Computed values

Compound & Symmetry & Case & Theory & Remark & Result & lab value \\
\hline
Nb₂RhSi₂ & P4/mbm, No. 127 & - & OFR2 & doubtful: it includes the strain energy of another functional's geometry & formation energy -0.7 eV per atom & - \\
Ga₂AlBP₄ & R3m, No. 160 & - & rMS-RPBEl & - & volume 18 Å³ per atom & - \\
BaBeAsH & P3m1, No. 156 & - & HSE06 & - & formation energy -0.8 eV per atom & - \\
Rb₂MgI₂Cl₂ & I4/mmm, No. 139 & - & LDA & doubtful: it includes the strain energy of another functional's geometry & formation energy -1.8 eV per atom & - \\
Mg₂Zn₂S₃Te & P3m1, No. 156 & - & PBEsol & - & formation energy -0.9 eV per atom & - \\
SbTeBr & P2₁/m, No. 11 & - & LDA & - & volume 32 Å³ per atom & - \\
Zn₂GaAl₂ & P3̄m1, No. 164 & - & PBEsol & - & calculated band gap 0.0 eV & - \\
BaCaF₂Br₂ & P4mm, No. 99 & - & MS1 & doubtful & hole mass (harmonic mean over directions) 1.560 m_e & - \\
PdPt₃Zn₄ & P4/mmm, No. 123 & - & LDA & - & formation energy -0.6 eV per atom & - \\
BSb & R-3m & - & r2SCAN & - & calculated band gap 0.0 eV & - \\
Sr₂PtH₄ & I4/mmm, No. 139 & +2% biaxial strain parallel to (001), zero out-of-plane strain & PBEsol & - & energy relative to the unstrained cell 3.545 meV/atom; mean in-plane stress, positive in tension 2.116 GPa & - \\
WMn₂ & Fd3̄m, No. 227 & - & r2SCAN+rVV10 & - & density of states within about 0.2 eV of the Fermi level 1.112 states/eV per atom & - \\
RbCu₂VS₄ & Ama2, No. 40 & +6.75% shear, axes [100] and [010] & MACE-MPA-0 (machine-learned potential) & - & energy relative to the unstrained cell 2.280 meV/atom; shear stress 0.481 GPa & - \\
B2 CoGa & - & under 9 GPa & LDA & - & volume 11 Å³ per atom & CoGa (Pm-3m) at ambient pressure: volume 11.92 Å³/atom (diffraction) \\
Tl₂PdHgI₆ & C2/m, No. 12 & - & r2SCAN & - & lowest optical phonon at the zone centre (negative if imaginary) 14.50 cm⁻¹; mean electronic relative permittivity 5.563; long-wavelength refractive index (mean over directions) 2.359 & - \\
HfTiNbN₃ & I4mm, No. 107 & - & PBEsol & - & density of states within about 0.2 eV of the Fermi level 0.377 states/eV per atom; shear modulus (Hill average) 161.9 GPa; Young's modulus (Hill average) 408.6 GPa; elastic constant C11 524.4 GPa; elastic constant C12 266.2 GPa; elastic constant C13 112.8 GPa & - \\
CdZrCu₄ & F4̄3m, No. 216 & - & HSE06 & - & Poisson's ratio (Hill average) 0.287; longitudinal speed of sound in a polycrystal 4.893 km/s; transverse speed of sound in a polycrystal 2.676 km/s; elastic Debye temperature 363.3 K & - \\
AlB₂P₃ & P3m1, No. 156 & - & PBE0-1/3 & - & calculated band gap 2.0 eV & - \\
Mg₃Zn₃S₂Se₂Te₂ & C2, No. 5 & - & mBEEF & doubtful & hole mass (harmonic mean over directions) 0.457 m_e & - \\
WCuNi2 & I-4m2 & - & r2SCAN & without LO-TO splitting & highest zone-center phonon frequency 262 cm⁻¹ & - \\
BaSiN₂ & I4̄2d, No. 122 & +1.6% isotropic strain within the (110) plane & SOGGA11 & without LO-TO splitting & highest zone-center phonon frequency 995 cm⁻¹ & - \\
Pb7S2Se2Te3 & R-3m & - & PBEsol & - & volume 30 Å³ per atom & - \\
alpha-antimony tritelluride & - & uniaxial strain ∥ [11̄00]: -0.8% & SCAN+rVV10 & - & calculated band gap 0.0 eV & unstrained Sb2Te3 (rhombohedral, R-3m): band gap 0.3 eV \\
MoRh2 & Immm & - & PBEsol & - & bulk modulus 297 GPa & - \\